| compound | symmetry | system | functional | remark | result | measured |
|---|---|---|---|---|---|---|
| TiN: the TiN(001) surface with 3 Al added and 1 N removed, structure c790da | - | - | PBEsol | - | energy relative to the initial configuration 0.26 eV | - |
| PdPb3 (100) surface | #64 | - | r2SCAN+rVV10 | - | specific surface energy 0.47 J/m2 | - |
| EuZnAsF | P4/nmm | - | r2SCAN | - | heat of formation -2.06 eV per atom | - |
| IrSb | P63/mmc | - | PBE | - | mass density 13.03 g/cm³; cohesive energy of the solid 5.18 eV per atom; total DOS at the Fermi energy 0.52 per eV per atom | - |
| NbTe2I2 | #2 | - | HSE06+D3 | - | atomic volume 30.5 A^3/atom | - |
| Ag-doped CdTe (10^20.7 cm⁻³) grown at 300 °C with an anion share of 0 | - | - | r2SCAN | in holes, at the solubility limit | base-10 logarithm of the doping limit per cm³ 12.69 | - |
| Pd3ThSe4 | #223 | - | r2SCAN | - | mass density 8.24 g/cm³; E_hull (compound itself excluded from the hull) 31 meV per atom; cohesive energy of the solid 4.49 eV per atom; total DOS at the Fermi energy 0.33 per eV per atom | - |
| LiCu (110) surface | #221 | - | r2SCAN+rVV10 | - | work function φ 3.28 eV | - |
| HfNiP | #62 | - | r2SCAN | - | heat of formation -1.11 eV per atom | - |
| ferroelectric LiNbO3 | - | - | r2SCAN+rVV10 | - | heat of formation -2.83 eV per atom | formation enthalpy -1365.2 kJ/mol (hexagonal, 298 K) |
| NaBiCl6 | #148 | - | DD-RSH-CAM with spin-orbit coupling | - | calculated bandgap energy 2.81 eV | - |
| Sr2PdPt | #225 | - | PBE | - | magnetization M 0.00 Bohr magnetons per atom | - |
| TiS3 | #11 | - | r2SCAN+rVV10 | - | atomic volume 18.6 A^3/atom | volume 18.12 Å³/atom (293 K, diffraction) |
| SrMo2As2 | #139 | - | r2SCAN | - | atomic volume 21.1 A^3/atom | - |
| NaScHfO4 | #62 | - | DD-r2SCANH with spin-orbit coupling | - | lowest direct band-to-band transition energy minus band gap in DD-r2SCANH 0.00 eV | - |
| BaAgAs | P-6m2 | (0001) surface | r2SCAN | - | specific surface energy 0.79 J/m2 | - |
| H2N–Si–O–Si–NH2 dimers at +1.5% strain | - | - | PBE | - | E_strain + E_steric -0.17 eV per dimer; ionisation energy I 3.64 eV | - |
| ZrO2: monoclinic ZrO2 with 3 C and 1 H added, and 2 O removed, in charge state +1, structure 88fd64 | - | - | PBEsol | - | energy relative to the initial configuration -5.67 eV | - |
| CuGaSe2 doped to 10^20.2 cm⁻³ with beryllium, grown at 950 °C in 10^0 bar of hydrogen with anion and copper shares of 1 and 1 respectively, and subsequently annealed at 600 °C | - | - | r2SCAN | - | acceptor level EA 0.0408 eV | - |
| L10 PdHg (110) surface | - | - | r2SCAN | - | specific surface energy 0.89 J/m2 | - |
| Li2Al2Si3O10 | P-1 | F on O's site | the study of a defect in DD-RSH-CAM (on r2SCAN's structures) | - | donor level below the CBM (DD-RSH-CAM) 1.49 eV; defect acceptor level above the VBM (DD-RSH-CAM) 8.22 eV | - |
| MnICl | #59 | - | r2SCAN+rVV10 | - | magnetization M 0.00 Bohr magnetons per atom | - |
| NaScO2 | I41/amd | - | r2SCAN | - | magnetization M 0.00 Bohr magnetons per atom | - |
| TaW3B4 | #38 | - | r2SCAN | - | atomic volume 10.5 A^3/atom | - |
| NpAl4 | Imma | - | r2SCAN | - | atomic volume 19.0 A^3/atom | - |
| R-Nb2O5 | C2/m | - | r2SCAN | - | mass density 4.50 g/cm³; E_hull (compound itself excluded from the hull) 8 meV per atom; cohesive energy of the solid 6.75 eV per atom | Nb2O5 (monoclinic): density 4.6 g/cm³; Nb2O5 (phase not stated): cohesive energy 6.85 eV per atom (atomization enthalpy at 298 K, from measured heats, thermochemical cycle) |
| CdZnSeS | #160 | - | a fit to the RPA's screening (on r2SCAN's bands) | - | screening wave vector 1.23 Å⁻¹ | - |
| Pt3ThS4 | #223 | - | r2SCAN+rVV10 | - | atomic volume 18.6 A^3/atom | - |
| TlCaI3 | Pnma | Na on Ca's site | r2SCAN+rVV10 | - | RT luminescence bandwidth 0.50 eV; total Huang-Rhys (HR) factor of the defect centre 60.6 | - |
| ThSbTe | #129 | - | r2SCAN+rVV10 | - | mass density 8.94 g/cm³; E_hull (compound itself excluded from the hull) -50 meV per atom; cohesive energy of the solid 5.11 eV per atom; total DOS at the Fermi energy 0.41 per eV per atom | - |
| orthorhombic CaZrO3 | Pnma | - | r2SCAN+rVV10 | - | calculated bandgap energy 4.58 eV | - |
| Ag2Au3S5 | #12 | - | r2SCAN | - | atomic volume 22.6 A^3/atom | - |